{"compound": "CsHgAlF6", "space_group": "P312", "system": "neutral F interstitial, 27-atom cell, from the pure elements", "method": "hybrid DFT (HSE06)", "remark": "doubtful: it includes the strain energy of another functional's geometry", "defect formation enthalpy ΔH_f [eV]": 0.8}
{"compound": "PdAgF4", "space_group": "C2/m, No. 12", "system": "(100) facet, 7.1 Å thick", "method": "DFT (r2SCAN)", "remark": "doubtful", "work function [eV]": 6.7}
{"compound": "SnGeS3", "space_group": "P21/c, No. 14", "system": "2D form, number of layers: 2", "method": "rev-vdW-DF2", "reciprocal of the direction-averaged inverse hole effective mass [m₀]": 0.686}
{"compound": "gadolinium stannate", "space_group": "Fd-3m, No. 227", "system": "Ge-on-Sn substitution, site fraction 1/8", "method": "DFT (PBEsol)", "computed max. energy gap near E_F [eV]": 2.751, "computed HOMO-LUMO energy gap ΔE_HL [eV]": 2.751, "measured": "undoped Gd2Sn2O7 (Fd-3m): band gap = 4.9 eV (experimental value quoted from Pei et al.)"}
{"compound": "CdZn3S2Te2", "space_group": "P3m1, No. 156", "system": "As-on-Te substitution (site 1 of 2), site fraction 1/8", "method": "DFT-LDA", "remark": "doubtful: it includes the strain energy of another functional's geometry", "substitution energy E_sub [eV]": 0.9}
{"compound": "HfCoNiSi3", "space_group": "R3m, No. 160", "system": "Al-on-Ni substitution, site fraction 1/4", "method": "SevenNet-l3i5 (machine-learned potential)", "substitution energy E_sub [eV]": 0.3}
{"compound": "BaCaZn", "space_group": "P4/nmm, No. 129", "system": "(101) facet, 11.1 Å thick", "method": "HSEsol", "computed band gap [eV]": 0.0}
{"compound": "Cs2IrClBr5", "space_group": "I4mm, No. 107", "method": "AM05", "density of electronic states g(E) within roughly 0.4 eV on either side of the Fermi level [states/eV per atom]": 0.686}